Measurements on Ta2O5 (Amm2) find a band gap of 4.0 eV (powder, diffuse reflectance). With revPBE, we obtain for Ta<sub>2</sub>O<sub>5</sub> in Pmm2 a computed minimum direct band gap of 2.698 eV.
Calculations on GeSn4 in R-3m (+2.4% uniaxial strain along [010]) with GFN1-xTB (tight binding) yield an energy difference ΔE with respect to the unstrained lattice of 2.894 meV atom⁻¹ and a uniaxial stress (+ tensile, − compressive) of 1.129 GPa.